DFT results

Calculations on Y$_6$Rh$_5$Cu(010) [Cmmm] (14.3 Å thick) with r2SCAN+SOC yield a vacuum work function of 3.41 eV.

With PBEsol, we obtain for the (110) surface of Hf3TaNi2 [Fmm2] (4.4 Å film) a vacuum work function of 3.93 eV.

With r²SCAN, we obtain for the (10-10) surface of TaIrAl [P-62m] (6.4 Å film) a vacuum work function of 4.45 eV.

Calculations on ZrTaIr$_2$(110) [P4/mmm] (10.5 Å thick) with HSE12s yield a vacuum work function of 4.16 eV.

Calculations on HfPd$_6$Zn$_5$(010) [Cmmm] (18.1 Å thick) with PBEsol yield a vacuum work function of 4.51 eV.

With BLYP, we obtain for the (100) surface of Ta4Mo [I4/m] (18.2 Å film) a vacuum work function of 3.67 eV.

Calculations on Ta$_2$Mo(100) [C2/m] (4.0 Å thick) with r²SCAN yield a vacuum work function of 4.12 eV.

Calculations on Yb$_3$AuIn$_3$Ge$_2$(10$\bar{1}$0) [P$\bar{6}$2m] (18.9 Å thick) with HSE06 yield a vacuum work function of 3.30 eV.

With BEEF-vdW, we obtain for the (100) surface of Mn2Ga5 [P4/mbm] (4.3 Å film) a vacuum work function of 4.32 eV.

Calculations on a (11-20) film of Pd2AsTe (about 8 Å thick, with Se for the outermost Te) with optB88-vdW yield a vacuum work function of 5.13 eV.

With TM, we obtain for FePdSb$_4$(010) [P2$_1$/c] (6.4 Å thick) (remark: doubtful: the cells may differ in a second way, such as a distortion that only some of them made, so their differences needn't come from the stated change) a vacuum work function of 4.47 eV.

Calculations on Al$_2$B$_3$As$_3$Sb$_2$(010) [Imm2] (3.7 Å thick) with PBEsol (remark: doubtful: the cells may differ in a second way, such as a distortion that only some of them made, so their differences needn't come from the stated change) yield a vacuum work function of 4.67 eV.

With r²SCAN, we obtain for the (001) surface of VPt3 [P21/m] (8.9 Å film) (remark: doubtful) a vacuum work function of 5.30 eV.

Calculations on the point defect Sb$_{\mathrm{Se}}$ (next to 1 Mo and 2 Ti) in a sheet of Ti$_2$ZrMoSe$_8$ (1 in every 16 substituted) with r2SCAN+D3(BJ)-ATM (remark: doubtful) yield a vacuum work function of 5.53 eV.

With LDA, we obtain for NiAl(11$\bar{2}$0) [P3m1] (8.2 Å thick) a vacuum work function of 4.37 eV. When NiAl (Pm-3m) is measured, the work function is 4.8 eV (single crystal, (110) face).

Calculations on La$_2$Cu$_2$Ga(100) [Immm] (4.3 Å thick) with r2SCAN+SOC yield a vacuum work function of 2.84 eV.